Simulation summary

With rVV10, we obtain for As4Te2S [#166] a Voigt–Reuss–Hill shear modulus of 24.48 GPa, a VRH-averaged elastic modulus E of 61.32 GPa, a second-order elastic constant C11 of 102.9 GPa, a second-order elastic constant C12 of 28.15 GPa, a second-order elastic constant C13 of 28.17 GPa and a second-order elastic constant C33 of 38.96 GPa.
With PBEsol, we obtain for the Mn-Ni compound MnNi2 [#63] (remark: not the ground state) a formation enthalpy of 0.02 eV atom⁻¹.
Calculations on the indium scandium oxide In3ScO6 [#148] with PET-OMat-S (machine-learned potential) yield a volume of 13.3 Å3/atom.
Calculations on L12 VIr3 (under 2 GPa pressure) with BEEF-vdW yield a volume of 14.1 Å3/atom. As measured, VIr3 (Pm-3m) at ambient pressure has a volume of 13.85 Å³/atom (diffraction).
With LDA, we obtain for the strontium iron chromium oxide SrFeCr2O8 [#164] (+2% axial strain along [11-20] at fixed cross-section) a DOS near E_F (about ±0.4 eV) of 0.270 states/eV per atom, a near-E_F spin polarization of -98.43 % and a largest local magnetic moment (spin contribution) of 3.512 Bohr magnetons.
With SCAN, we obtain for ScLuO3 [R-3c] (on the lattice of YLuO3) an effective mass of electrons of 0.66 mₑ.
With PBEsol, we obtain for Mn3C4 [Immm] (remark: doubtful) a largest local magnetic moment (spin contribution) of 2.585 Bohr magnetons.
Calculations on the strontium lead tin oxide Sr2PbSnO [#123] with LAK yield a volume of 27.7 Å3/atom.
With HSE06, we obtain for the titanium zirconium molybdenum carbide Ti2ZrMoC4 [#12] a DOS near E_F (about ±0.2 eV) of 0.267 states/eV per atom.
With GFN1-xTB (tight binding), we obtain for ordered Sn0.5Si2.5C [#25] (remark: doubtful: it relaxed to a cell whose proportions differ from the given one's by over 8%) a bulk elastic modulus of 134 GPa.
Calculations on Bi2Te3-type indium(III) telluride [#166] with TM yield a DOS near E_F (about ±0.2 eV) of 0.259 states/eV per atom.
With HSE06, we obtain for PdNi2AsTe [#11] a DOS near E_F (about ±0.2 eV) of 0.351 states/eV per atom.
Calculations on the Ru-Ir compound RuIr [#164] ((0001)-plane biaxial strain: -1%) with WC yield a mean magnitude of the group velocity on the Fermi surface of 5.204 10⁵ m/s.
With r2SCAN+SOC, we obtain for the titanium gallium nitride Ti2GaN [#194] (+0.8% uniaxial strain parallel to [1-100]) a DOS near E_F (about ±0.2 eV) of 0.405 states/eV per atom.
Calculations on Cr3Si [Pm-3n] with r2SCAN-L yield a volume of 11.2 Å3/atom. Experimentally, it has a volume of 11.81 Å³/atom (diffraction).
With HSE06, we obtain for Li2AgAsSeS3 [#8] ((100) in-plane biaxial strain of +2.4%, no out-of-plane cell relaxation) a calculated band gap E_g of 2.45 eV.
With r²SCAN, we obtain for infinite-layer SrCuO2 [P4/mmm] (+0.75% uniaxial strain along [001]) a mean transverse normal strain of -0.089 %.
With PBEsol, we obtain for ordered Nb3Al0.5Ga0.5 [#115] a calculated band gap E_g of 0.00 eV.
Calculations on the yttrium aluminum telluride Y3AlTe6 [#148] with PBEsol yield a formation enthalpy of -1.11 eV atom⁻¹.
Calculations on the indium aluminum telluride InAlTe3 [#221] with HSE06 (remark: doubtful) yield a DOS near E_F (about ±0.2 eV) of 0.413 states/eV per atom.
With PBEsol, we obtain for the cesium magnesium cadmium arsenide CsMg2Cd2As3 [#47] a volume of 26.6 Å3/atom.
With r²SCAN, we obtain for the Zr-Fe-Zn compound ZrFeZn5 [#123] a magnetic moment per atom of 0.34 μB/atom.
With HSE06, we obtain for the Zr-Ta-Ru-Ga compound Zr5TaRu8Ga2 [#10] ((100) in-plane biaxial strain of +2.4%, no out-of-plane cell relaxation) a calculated band gap E_g of 0.00 eV.
With SOGGA, we obtain for the barium lead silver oxide BaPb2Ag3O6 [#12] a DOS near E_F (about ±0.4 eV) of 0.320 states/eV per atom.